Formula	Symmetry	Case	measured	Theory	Remark	Result
rhombohedral K$_{2}$InScI$_{6}$	R3, #146	-	-	revM06	-	calculated band gap 4.45 eV
hexagonal Na$_{3}$Sc$_{3}$Ga$_{2}$N$_{6}$	P$\bar{6}$, #174	under biaxial strain of -0.8% in the (0001) plane	-	r2SCAN meta-GGA	-	(0001) out-of-plane strain 0.359 %
ZrCrSb	Pnma	-	-	HSE06 hybrid DFT	-	average volume per atom 20.1 Å³ per atom
monoclinic Si$_{2}$GeC$_{3}$	Cm, #8	under biaxial strain of +1.6% in the (100) plane	-	GFN1-xTB (tight binding)	-	hole conductivity effective mass (directional harmonic mean) 0.866 m₀
Li4IrAuIn2	P-6m2	-	-	vdW-DF-cx	doubtful	near-Fermi-level density of states (DOS, window half-width ≈ 0.2 eV) 0.402 states/eV per atom
Mg2SnO4	P-3m1	-	-	rigid-ion Morse (force field)	-	average volume per atom 12.4 Å³ per atom
tetragonal RuO$_{4}$	I$\bar{4}$2m, #121	-	-	LDA+U	-	G$_{VRH}$ 14.71 GPa; E$_{VRH}$ 36.87 GPa; elastic stiffness c11 45.30 GPa; elastic stiffness c12 6.21 GPa; elastic stiffness c13 18.70 GPa
wurtzite BeO	P63mc	-	-	DFT (PBEsol)	-	hole conductivity effective mass (directional harmonic mean) 1.026 m₀
monoclinic FeCo$_{2}$Pt$_{4}$Ni	P2/m, #10	under biaxial strain of +1% in the (100) plane	-	EAM (force field)	-	average volume per atom 12.8 Å³ per atom
YRu	Pm-3m	-2.25% uniaxial strain along [111], other dimensions held	-	HSE06 hybrid DFT	-	calculated band gap 0.00 eV
La2NBi	P4/nmm	-	-	SevenNet-0 (machine-learned potential)	-	ΔE$_{f}$ -1.29 eV per atom
orthorhombic SrMgS$_{2}$	Pmmn, #59	-	-	r2SCAN meta-GGA	-	ΔE$_{f}$ -1.99 eV per atom
tetragonal YSc$_{2}$As$_{3}$	I4/mmm, #139	-	-	r2SCAN meta-GGA	-	lowest optical phonon frequency at Γ (imaginary shown as negative) 87.59 1/cm
tetragonal BaMnSb	P4/nmm, #129	-	-	DFT (PBEsol)	not the ground state; doubtful	magneto-crystalline anisotropy energy per atom (positive values indicate an easy axis) 0.103 meV/atom
monoclinic C$_{18}$H$_{8}$N$_{4}$Te$_{2}$	C2/m, #12	at 1 gigapascals	-	DFT-LDA	-	near-Fermi-level density of states (DOS, window half-width ≈ 0.4 eV) 0.167 states/eV per atom
orthorhombic ZrSnSi$_{6}$C$_{4}$Ge$_{4}$	Amm2, #38	-	-	DFT-LDA	doubtful: it includes the strain energy of another functional's geometry	ΔE$_{f}$ 0.22 eV per atom
CdZnO2	I41/amd	at 10 GPa	-	DFT (PBEsol)	-	average volume per atom 10.9 Å³ per atom
cubic InCuSb	F$\bar{4}$3m, #216	-	-	OFR2	doubtful	⟨v$_{F}$⟩ 9.757 10⁵ m/s
hexagonal CaLiBi	P6$_{3}$/mmc, #194	-	-	r2SCAN+SOC	doubtful: the gap is so narrow that the bands may be crossed or inverted	calculated band gap 0.11 eV
BiFe2F9	P321	-	-	r2SCAN meta-GGA	not the ground state	net spin moment 0.83 μB per atom
orthorhombic Li$_{4}$NiN$_{2}$	Immm, #71	-	-	r2SCAN meta-GGA	not the ground state	B$_{0}$ 53 GPa
orthorhombic Zr$_{3}$Ni$_{4}$Ge$_{4}$	Immm, #71	under biaxial strain of +2.4% in the (001) plane	-	PBEsol+DMFT	-	long-time d-shell moment in the paramagnet (maximum over sites) 0.051 μB; largest instantaneous d-shell magnetic moment 1.006 μB; quasiparticle mass enhancement 1.178
Ni3CuO	Pm-3m	-	-	DFT (PBEsol)	-	a-axis lattice constant 3.723 Å; crystallographic density D$_{x}$ 8.229 g/cm3; average nearest-neighbor distance 2.015 Å
YAuSi	P63/mmc	-	-	PET-OMat-S (machine-learned potential)	-	B$_{0}$ 93 GPa
trigonal BaZn$_{2}$As$_{2}$	P$\bar{3}$m1, #164	under biaxial strain of +1% in the (0001) plane	-	DFT-LDA	-	strain-induced change in total energy 1.823 meV/atom; mean in-plane stress (negative in compression) 1.236 GPa
orthorhombic PdSn	Pnma, #62	+1.5% strain applied along the [100] axis	-	PET-MAD-S 1.6 (machine-learned potential)	-	strain-induced change in total energy 0.754 meV/atom; stress along the uniaxial loading direction (positive for tension) 0.830 GPa
orthorhombic Cu$_{2}$HgGeS$_{2}$Se$_{2}$	Fmm2, #42	-	-	DFT (PBEsol)	-	ΔE$_{f}$ -0.28 eV per atom
tetragonal Zn$_{2}$OS	I$\bar{4}$2d, #122	-	-	B1WC	-	calculated smallest direct gap 2.348 eV
rhombohedral InNiF$_{6}$	R$\bar{3}$, #148	AFM, alternating (10$\bar{1}$1) planes	-	HSEsol	-	net spin moment 0.00 μB per atom
rhombohedral CdGeO$_{3}$	R$\bar{3}$c, #167	-	CdGeO3 (C2/c): volume 12.98 Å³/atom (diffraction)	DFT (PBEsol)	-	average volume per atom 10.4 Å³ per atom
rhombohedral GaP	R$\bar{3}$m, #166	[11$\bar{2}$0]–[1$\bar{1}$00] shear strain: +4.5%	unstrained GaP (zinc blende, F-43m): highest zone-centre phonon 367 cm⁻¹ (Raman spectroscopy)	DFT (PBEsol)	without LO-TO splitting	highest-frequency Γ mode without LO–TO splitting 459 1/cm
tetragonal ZrIrAs	P4$_{2}$/mmc, #131	-	-	HSE06 hybrid DFT	-	calculated band gap 0.00 eV